Formula; Space group; Functional; ΔE_f [eV/atom]; experiment
aluminum chromium fluoride (AlCrF₆); #148; r²SCAN+U; -3.46; -
ordered Mg₀.₅Cd₀.₅Te; #38; r²SCAN+rVV10; -0.70; -
calcium cobalt scandium oxide (Ca₆Co₃ScO₁₂); #5; r²SCAN+U; -2.68; -
indium telluride (In₂Te₃); #109; r²SCAN+rVV10; -0.38; In2Te3 (F-43m): formation enthalpy -47.4 kcal/mol (298 K, combustion calorimetry)
FeCl₂·2H₂O; #12; r²SCAN+U+rVV10; -1.16; formation enthalpy -955 kJ/mol for FeCl2(H2O)2 (298 K)
La3MgAlS7; P63; r2SCAN meta-GGA; -2.16; -
CdZnS2; I-42d; r2SCAN meta-GGA; -0.89; -
olivine Mn₂GeS₄; -; r2SCAN meta-GGA; -0.81; -
rubidium cerium selenide (RbCeSe₂); #166; r²SCAN+rVV10; -2.02; -
RbCdCl3; Pnma; r²SCAN+rVV10; -1.83; formation enthalpy -856.3 kJ/mol (by solution calorimetry)
intermetallic Ba₄Bi₃; #220; r²SCAN+rVV10; -1.17; -
Ag₅(BF₄)F₄; #82; r2SCAN meta-GGA; -1.65; -